First-principles data

| formula | space group | method | volume [Å³/atom] | observed |
|---|---|---|---|---|
| KNi4As2 | R-3m, rhombohedral | DFT-r2SCAN | 16 | - |
| ScHf2NbC3N | R3m, rhombohedral | DFT-r2SCAN | 12 | - |
| VSbO5 | Pnna, orthorhombic | DFT-r2SCAN | 18 | - |
| Ca8PdGe11O32 | C2/m | DFT-HSE06 | 12 | - |
| Ca6Ag2SbTe9 | P-31m, trigonal | DFT-r2SCAN | 31 | - |
| In22TcSiAs8Te24 | Cm | r²SCAN+rVV10 | 33 | - |
| BaCa23Zr4O32 | Cmmm, orthorhombic | r²SCAN0 | 15 | - |
| Y13HfGe7Se7 | P-1, triclinic | DFT-HSE06 | 24 | - |
| paraelectric LiNbO3 | R-3c | DFT-r2SCAN | 11 | volume = 10.29 Å³/atom (diffraction) |
| YBi3O6 | P21/c, monoclinic | r²SCAN+U | 18 | - |
| MgRu8Ga23 | C2/m, monoclinic | DFT-r2SCAN | 18 | - |
| NbMo3O11 | Cm, monoclinic | r²SCAN+rVV10 | 14 | - |